First-principles data

matlockite (lead fluorochloride) was studied in DD-RSH-CAM with spin-orbit coupling, where its theoretical band-gap energy equals 5.12 eV. Experimentally, PbClF (P4/nmm) has an optical gap of 4.59 eV (single crystal, transmission edge).
Within DFT-r2SCAN, CsTaWO6 [Cm] is found to have a theoretical band-gap energy of 1.43 eV. In the lab, CsTaWO6 (defect pyrochlore, Fd-3m) shows an optical gap of 3.8 eV (powder, undoped).
HfBeZn [P63/mmc] was studied in DFT-r2SCAN, where its net spin moment equals 0.00 μB per atom.
Cu2ZnO2 [C222] was studied in DFT-HSE06, where its atomic volume equals 12.4 A^3/atom.
Al2TaO4(PO4) [P222_1] was studied in r2SCAN+rVV10, where its theoretical band-gap energy equals 5.52 eV.
Zr2AlC MAX phase was studied in DFT-r2SCAN, where its solar absorptivity of a planar surface equals 50 %, its −ε′/ε″ (633 nm) equals 0.00, its optical reflectivity at a wavelength of 633 nm equals 45 %, its daylight transmittance at a film thickness of 10 nm equals 34 % and its polarised reflectance contrast ΔR at 633 nm equals 6 points.
Within DFT-r2SCAN, TiSnOF4 [P4] is found to have an atomic volume of 15.4 A^3/atom.
zinc gallium oxide spinel was studied in DFT-r2SCAN, where its optical permittivity ε_opt equals 3.85, its lowest optical phonon frequency at Γ equals 133 cm⁻¹ and its highest phonon frequency at Γ with the non-analytical term correction equals 709 cm⁻¹. In the lab, it shows an electronic permittivity of 3.78 (single crystal, infrared ellipsometry).
Within DFT-r2SCAN, BaMgSn3 [I4mm] is found to have a crystal density of 5.53 g/cm³, an energy relative to competing phases of 73 meV/atom, a cohesive energy of 3.13 eV per atom and a N(EF) of 0.38 per eV per atom.
Within DFT-r2SCAN, Sc2TcCu [Fm-3m] is found to have an atomic volume of 16.7 A^3/atom.
Zn5SeS4 [Imm2] was studied in DFT-r2SCAN, where its CBM effective mass equals 0.19 m₀.
TmPtGa [Pnma] was studied in DFT-r2SCAN, where its enthalpy of formation equals -1.23 eV per atom.
Rb2ZnS2 [Ibam] was studied in r2SCAN+rVV10, where its enthalpy of formation equals -1.26 eV per atom.
Within DFT-r2SCAN, Zr5Sb4 [P6_3/mcm] is found to have a theoretical band-gap energy of 0.00 eV.
SrMoO2N [Pmma] was studied in r2SCAN, for the best-conducting or the mean polarisation, where its lowest plasmon energy for the electric field along the most conductive direction or averaged over directions equals 2.08 eV.
LiBiS2 [C2/m] was studied in r2SCAN+rVV10, where its atomic volume equals 21.3 A^3/atom.